Simulation summary

* rhombohedral GeSb2Se4 (space group #160), sheet, 1L: LDA (remark: doubtful: the gap is so narrow that the bands may be crossed or inverted) computed energy band gap 0.03 eV
* Ga6Te4SeS, sheet: PBEsol electron affinity (EA) 3.61 eV
* IrPd2 (space group Cmmm), (010) surface, 5.8 Å film: PBEsol surface energy γ 2.73 J/m²
* ordered InTe0.5Se0.5, sheet: PBE+D4 (remark: doubtful) electron affinity (EA) 4.27 eV
* hexagonal GaN(10-10) surface, film thickness 8.4 Å: PBEsol (remark: doubtful: it includes the strain energy of another functional's geometry) surface energy γ 1.68 J/m²
* CsCl-type TiOs: PBEsol D(E) averaged from about 0.4 eV below to about 0.4 eV above E_F 0.206 states/eV per atom
* trigonal ordered Li9Si1.5Ge2.5 (space group #156): PET-OMat-S (machine-learned potential) volume 15.3 Å³ per atom
* Ti2WMoS8 (space group P3m1): PBE+D3(BJ) (remark: doubtful) D(E) averaged from about 0.4 eV below to about 0.4 eV above E_F 0.199 states/eV per atom
* monoclinic Ti2ZrNbSi8 (space group #8): r2SCAN ρ 4.666 g/cm^3, average nearest-neighbor distance 2.513 Å, lattice constant a 7.137 Å, b 7.206 Å, c-axis length 7.207 Å, ∠(a, c) of the conventional cell 104.3 deg
* orthorhombic ordered Al0.25In0.75P0.5Sb0.5 (space group #42): LDA (remark: doubtful: it includes the strain energy of another functional's geometry) formation energy per atom -0.15 eV per atom
* SnSiGe2 (space group R3m), (11-20) surface, 4.1 Å film, hydrogen-capped: PBEsol electron affinity (EA) 3.12 eV
* ordered NbSTe0.75Se0.25, sheet: PBEsol average nearest-neighbor distance 2.539 Å, distance between the outermost atomic planes 3.873 Å, lattice constant a 6.653 Å, b 12.00 Å, Se–neighbour distance averaged over the 3 closest atoms 2.589 Å, Te–neighbour distance averaged over the 3 closest atoms 2.828 Å
* rock-salt BaSe(001) surface, film thickness 13.3 Å: PBE E_vac − E_VBM 4.24 eV [measured: BaSe (cubic, Fm-3m): ionisation energy 4.7 eV (298 K, photoelectric threshold)]
* trigonal MoP (space group #156): PBEsol D(E) averaged from about 0.4 eV below to about 0.4 eV above E_F 0.385 states/eV per atom
* As2Se3, neutral selenium on the arsenic site (6-fold site) in a sheet, supercell size: 30 atoms: LDA work function 4.44 eV
* TiTaSi4 (space group Amm2): PBEsol lattice constant a 3.579 Å, b 3.534 Å, c-axis length 13.58 Å, ρ 6.598 g/cm^3, average nearest-neighbor distance 2.507 Å, minimum interatomic distance 2.414 Å
* NaO2 (space group Pnnm), (010) surface, 11.1 Å film: PBEsol work function 4.78 eV
* orthorhombic LiLaTi2O6 (space group #25), hafnium at the titanium position, 1/8 substitution: SevenNet-0 (machine-learned potential) ΔE_sub -0.95 eV
* rhombohedral ZnGa2S4 (space group #166): r²SCAN+D3(BJ) volume 20.1 Å³ per atom
* cubic Sn3PbSe4 (space group #221): PET-OMat-S (machine-learned potential) compression modulus 46 GPa
* Ag (space group Fm-3m), (111) surface, 7.0 Å film: WC (remark: doubtful: it includes the strain energy of another functional's geometry) surface energy γ 0.96 J/m² [measured: Ag (Fm-3m): mean surface energy 1.14 J/m²]
* monoclinic Na6Cl5Br (space group #12), neutral missing sodium atom (next to 1 Br and 5 Cl), supercell size: 36 atoms: PBE+D4 cell spin magnetic moment 1 Bohr magnetons, largest local magnetic moment (spin contribution) 0.299 Bohr magnetons
* tetragonal GeO2(001) surface, film thickness 10.2 Å: HSE06@PBE computed energy band gap 2.08 eV [measured: bulk GeO2 (rutile, P42/mnm): band gap 4.68 eV (10 K, optical absorption)]
* tetragonal ordered In0.5Ga0.25Al0.25N (space group #82), cadmium at the gallium position, 1/4 substitution: PBEsol computed HOMO-LUMO energy gap ΔE_HL 0.000 eV
* rhombohedral AlBSb2 (space group #160), lead at the aluminum position, 1/7 substitution: PBEsol D(E) averaged from about 0.4 eV below to about 0.4 eV above E_F 0.195 states/eV per atom
* trigonal ordered W0.5Mo0.5SeTe (space group #156), neutral tellurium on the selenium site (next to 3 Mo), 24-atom simulation cell, with respect to the elemental phases: LDA (remark: doubtful: it includes the strain energy of another functional's geometry) defect formation enthalpy ΔH_f 0.58 eV
* hexagonal Li3As(11-20) surface (space group #191), film thickness 6.8 Å: PBE average nearest-neighbor distance 2.425 Å, extent of the slab's atomic coordinates along the surface normal 4.782 Å, minimum interatomic distance 2.402 Å
* zinc-blende CdS(110) surface, film thickness 6.2 Å: HSE06@PBE computed energy band gap 2.63 eV [measured: bulk CdS (zincblende, F-43m): band gap 2.4 eV (300 K, direct)]
* tetragonal IrCuAl4(100) surface (space group #97), film thickness 9.1 Å: SevenNet-0 (machine-learned potential) surface energy γ 1.20 J/m²
* BaPd2P2 (space group Fmmm): PBEsol lattice constant a 6.141 Å, b 6.160 Å, c-axis length 19.93 Å
* cubic TiH2(111) surface, film thickness 7.7 Å: optB88-vdW D(E) averaged from about 0.2 eV below to about 0.2 eV above E_F 0.764 states/eV per atom
* monoclinic ordered Ge0.5SiSn0.5C (space group #8), neutral tin on the germanium site, supercell size: 36 atoms: LAK D(E) averaged from about 0.4 eV below to about 0.4 eV above E_F 0.057 states/eV per atom